First-principles data

Crystal  Space group  System  Theory  Remark  Result  experiment
Ti3NbCo8  R3m  -  vdW-DF  doubtful: it includes the strain energy of another functional's geometry  ΔE_f -0.22 eV per atom  -
vacancy-ordered double perovskite Cs2SnI6  -  -1% uniaxial strain along [001]  r²SCAN  -  calculated energy band gap 0.43 eV  -
Ti6CN5  C2/m, no. 12  -  PBEsol  -  V/N 9.4 Å³ per atom  -
W2MoSi6  C222, no. 21  -  AM05  without LO-TO splitting  maximum zone-center phonon frequency (no LO-TO splitting) 430 cm⁻¹  -
ZnSnPAs  I212121, no. 24  -  LDA  -  V/N 23.4 Å³ per atom  -
Nb2O2F3  C2/c, no. 15  +3% biaxial strain in the (001) plane  PBEsol  -  perpendicular strain ε_⊥ along the (001) normal -2.997 %  -
ScBN2  P3m1, no. 156  -  PBEsol  -  orientationally averaged effective hole mass (harmonic average) 0.765 m_e  -
B4PAs2Sb  Pmm2, no. 25  -  PET-OMAD-S (machine-learned potential)  -  θ_D^el 603.8 K  -
ScAlN2  R-3m, no. 166  -  rev-vdW-DF2  -  ΔE_f -1.75 eV per atom  -
TiZrO4  P4/nbm, no. 125  -  MACE-MPA-0 (machine-learned potential)  -  ΔE_f -3.31 eV per atom  TiZrO4 (Pbcn): formation enthalpy = -2024.1 kJ/mol (298 K)
Ge2InTaO6  P4/mmm, no. 123  -  r2SCAN+rVV10  doubtful  orientationally averaged effective hole mass (harmonic average) 0.746 m_e  -
Sn2SSe  Pmm2  -1.5% uniaxial strain along [010]  PBE  -  E_strain 2.380 meV per atom; tension-positive uniaxial stress -1.948 GPa  -
WO3  Pm-3m  -0.5% biaxial strain in the (001) plane  AM05  without LO-TO splitting  maximum zone-center phonon frequency (no LO-TO splitting) 594 cm⁻¹  -
cubic perovskite BaTiO3  -  -4.5% biaxial strain in the (001) plane, other dimensions held  rigid-ion Morse (force field)  -  lowest zone-centre optic mode frequency (negative when imaginary) 218.0 cm⁻¹  -
TaVO5  I4mm  at 4 GPa  PBE  -  V/N 16.8 Å³ per atom  TaVO5 (Pnma) at ambient pressure: volume = 16.19 Å³/atom (diffraction)
Na2CuNbO4  P-6m2, no. 187  at 6 GPa  MACE-MPA-0 (machine-learned potential)  -  V/N 12.6 Å³ per atom  -